First-principles data

crystal  symmetry  case  functional  remark  result  observed
hexagonal Na$_2$Pd$_3$Ni$_3$Ge$_4$  P6/mmm  -  DFT (PBE)  -  lattice parameter a 5.559 Å; lattice parameter c 7.519 Å; D$_{calc}$ 6.864 g/cc; average nearest-neighbour interatomic distance 2.567 Å; minimum first-shell coordination distance d$_{min}$ of Ge 2.388 Å; longest Ge–neighbour distance in the first coordination sphere 2.557 Å  -
tetragonal BaPbSn$_2$O$_6$  P4/mmm  -  DFT-LDA  -  theoretical band gap E$_g$ 1.4 eV  -
monoclinic Sr$_2$InTaO$_6$  C2/m  -  DFT (PBEsol)  doubtful: it includes the strain energy of another functional's geometry  formation energy per atom -2.7 eV per atom  -
ZrTiSi2  Pmmm  -  DFT (PBEsol)  -  lowest optical-branch frequency at the BZ center (negative for an imaginary mode) 64.09 1/cm  -
defect chalcopyrite ZnIn$_2$Se$_4$  -  -  r2SCAN meta-GGA  -  lowest optical-branch frequency at the BZ center (negative for an imaginary mode) 67.45 1/cm; average high-frequency dielectric constant 6.757; polarization-averaged long-wavelength refractive index 2.599  ZnIn2Se4 (I-4): electronic permittivity 6.84 (film, nanostructure, transmittance and reflectance)
wurtzite GaN  P6$_3$mc  +0.75% (0001) biaxial strain  PBE+D3(BJ)  -  average high-frequency dielectric constant 6.054; polarization-averaged long-wavelength refractive index 2.461  unstrained GaN (P63mc): refractive index 2.6 (at 400 nm); unstrained GaN (hexagonal, P63mc): electronic permittivity 5.35 (298 K)
cubic NaAgO  P$\bar{4}$3m  -  PBE+D3(BJ)  -  electronic density of states near the Fermi level (within about 0.4 eV) 0.125 states/eV per atom  -
B1 SrS  -  -  r2SCAN meta-GGA  -  m$_h$* (harmonic average over directions) 0.562 m0; melting point 2604 K  melting point 2227 °C (cubic)
rhombohedral LiAsF$_6$  R$\bar{3}$  shear strain of +2.25% between the [11$\bar{2}$0] and [1$\bar{1}$00] directions  DFT (PBEsol)  -  lowest optical-branch frequency at the BZ center (negative for an imaginary mode) 81.55 1/cm; average high-frequency dielectric constant 2.059; polarization-averaged long-wavelength refractive index 1.435  -
ferroelectric orthorhombic ZrO$_2$  -  -  CHGNet 0.3.0 (machine-learned potential)  -  volume per atom 12 Å3/atom  volume 11.28 Å³/atom (diffraction)
trigonal Zn$_5$HgTe$_6$  P3m1  -  MACE-MPA-0 (machine-learned potential)  without LO-TO splitting  top zone-centre optical mode 179 1/cm  -
Co3Ag3Al2  Fmmm  -  DFT (PBEsol)  -  theoretical band gap E$_g$ 0.0 eV  -
orthorhombic BaCo$_2$CN  Fmmm  -  DFT-LDA  -  electronic density of states near the Fermi level (within about 0.2 eV) 0.549 states/eV per atom  -
monoclinic MgH$_4$ZnO$_4$  P2/m  +2.4% (100) biaxial strain  PBE+D3(BJ)  -  lowest optical-branch frequency at the BZ center (negative for an imaginary mode) 142.8 1/cm; average high-frequency dielectric constant 3.003; polarization-averaged long-wavelength refractive index 1.733  -
cubic ScN  F$\bar{4}$3m  keeping the GaN lattice  MACE-MPA-0 (machine-learned potential)  -  elastic tensor component C$_{11}$ 235.8 GPa; elastic tensor component C$_{12}$ 327.1 GPa; elastic tensor component C$_{44}$ 27.99 GPa  -
SnSi3O8  R3m  -  DFT (PBEsol)  -  formation energy per atom -2.4 eV per atom  -
HfZrO4  I41/a  -  MACE-MPA-0+D3(BJ) (machine-learned potential)  -  formation energy per atom -3.7 eV per atom  -
PbSnO2  P4mm  -  rev-vdW-DF2  -  compression modulus 36 GPa  -
NbWV2O8  P2/m  -  PET-OMat-S (machine-learned potential)  doubtful: it relaxed to a cell whose proportions differ from the given one's by over 8%; without LO-TO splitting  top zone-centre optical mode 798 1/cm  -
tetragonal Nb$_2$O$_5$  I4/mmm  -  MS2  -  volume per atom 19 Å3/atom  Nb2O5 (C2/c): volume 11.91 Å³/atom (diffraction)
rhombohedral ScBiGa$_2$O$_6$  R3  -  BLYP  -  electron band mass 0.79 m0  -
Sn3S4Se2  -  sheet, +1.5% biaxial strain in its plane  GLLB-SC  doubtful  electron band mass 0.38 m0  -
tetragonal LaH$_2$F  P4/mmm  -  PET-MAD-S 1.6 (machine-learned potential)  -  lowest optical-branch frequency at the BZ center (negative for an imaginary mode) 70.65 1/cm  -
Hf4CN3  Cmmm  -3% uniaxial strain along [100]  DFT (PBEsol)  -  volume per atom 11 Å3/atom  -